First-principles data

formula; space group; case; theory; remark; result; experimental value
Ca6HfSe8; Fm-3m; -; PBEsol; -; atomic volume 26.3 Å3/atom; -
rock-salt lead(II) selenide; Fm-3m; +1.2% biaxial strain in the (110) plane; GFN1-xTB (tight binding); -; "strain-induced change in total energy 4.040 meV per atom; average in-plane stress (tensile positive) 2.052 GPa"; -
InSi2Zr; P4/mmm; -; LAK; -; E_f 0.07 eV per atom; -
orthorhombic silicon disulfide; Ibam; -; r²SCAN+D3(BJ); -; atomic volume 24.3 Å3/atom; volume = 24.96 Å³/atom (diffraction)
CdPbSe2; R3m; -; r2SCAN; -; calculated bandgap 1.14 eV; -
CoGa; P213; -; LDA; -; "density of states within about 0.2 eV of the Fermi energy 1.015 states/eV per atom; largest on-site spin moment 0.000 Bohr magnetons; degree of spin polarisation around E_F -33.66 %"; -
BaCa3O4; P63/mmc; -; PBEsol+D3(BJ); doubtful: it includes the strain energy of another functional's geometry; E_f -3.01 eV per atom; -
Cu4Mg2PtRh; I4/mmm; -; r²SCAN+SOC; -; "density of states within about 0.4 eV of the Fermi energy 0.333 states/eV per atom; mixing energy relative to MgRhCu2 and MgPtCu2 in the P4/mmm structure -1.161 meV per atom"; -
GaI3Na2; Immm; -; WC; -; m_h* (harmonic average over directions) 0.548 m₀; -
GeSbV; I4mm; -; HSE06; -; bulk modulus 127 GPa; -
Br2ICl; C2/m; +3% biaxial strain in the (001) plane, other dimensions held; rVV10; "doubtful: it relaxed to a cell whose proportions differ from the given one's by over 8%; without LO-TO splitting"; top zone-centre optical mode 237 1/cm; -
ReSSe; F-43m; -; rev-vdW-DF2; -; CBM effective mass 0.42 m₀; -
MgRhZr; P4/nmm; -; PBEsol; -; intrinsic resistivity at 300 K 23.5 uOhm cm; -
IrMg6Pd2; P-3m1; -; r2SCAN; -; "phonon-limited basal-plane resistivity at 300 K 8.930 uOhm cm; phonon resistivity ρ_ph parallel to c at T = 300 K 10.43 uOhm cm; electron-phonon interaction constant lambda 0.241; electronic mean free path at T = 300 K 17.60 nm"; -
PdPtTi6; Pm-3; +2.25% biaxial strain in the (110) plane, other dimensions held; EAM (force field); -; "strain-induced change in total energy 13.96 meV per atom; average in-plane stress (tensile positive) 5.404 GPa"; -
Ta5In3; Cmmm; -; AM05; -; density of states within about 0.2 eV of the Fermi energy 0.575 states/eV per atom; -
vacancy-ordered double perovskite cesium hexachlorotellurate; -; -; r2SCAN; -; atomic volume 32.6 Å3/atom; volume = 31.65 Å³/atom (diffraction)
As2Mg2Zn; P3m1; -2.25% biaxial strain in the (0001) plane; r2SCAN; -; "unit cell dimension a 4.045 Å; length of lattice vector c 6.823 Å; crystallographic density D_x 4.532 g cm⁻³; avg. NN distance r_NN 2.565 Å; minimum distance from Zn to its nearest neighbors 2.491 Å; longest center-to-vertex distance in the Zn coordination polyhedron 2.934 Å"; -
InSTl; Cmcm; -; LDA; -; calculated bandgap 0.00 eV; -
MgSe2Sn; P63mc; -; r²SCAN+rVV10; -; E_f -0.84 eV per atom; -
SSbSc; P4/nmm; -; vdW-DF-cx; -; density of states within about 0.2 eV of the Fermi energy 0.378 states/eV per atom; -
Sr2Ni2SiGe5; Amm2; -; PBEsol; -; E_f -0.52 eV per atom; -
Ni2GeO4; Fd-3m; at 8 GPa; MS-B86bl; -; net spin moment 0.57 μB/atom; -
Be3Se3TeZn; Pm; -; WC; -; m_h* (harmonic average over directions) 0.335 m₀; -
Cl2O4PbSb2Sr; Amm2; -; TM; -; CBM effective mass 0.57 m₀; -
Cd2MgO6W; R3; +3% shear strain between [0001] and [11-20]; r2SCAN; -; "strain-induced change in total energy 2.285 meV per atom; shear component of the stress tensor 2.106 GPa"; -
InNaSe2; R-3m; -; PBEsol; without LO-TO splitting; top zone-centre optical mode 201 1/cm; -
AuCaCuLa; P3m1; -; PBEsol; -; θ_D from elastic constants 198.8 K; -
SSe3Te2Zr3; P3m1; -; rVV10; -; E_f -1.21 eV per atom; -
TiCuAl6; Fm-3m; -; EAM (force field); -; atomic volume 16.3 Å3/atom; -
AuBiCsRb; Ama2; -; r2SCAN; -; atomic volume 42.4 Å3/atom; -
Cd3HgS3Se; Pm; -; SevenNet-l3i5 (machine-learned potential); -; "G_H 14.76 GPa; E_VRH 40.38 GPa; isotropic Poisson ratio (VRH) 0.368; longitudinal sound speed in the polycrystalline material 3.611 km s⁻¹; v_t (polycrystal) 1.652 km s⁻¹; θ_D from elastic constants 183.9 K"; -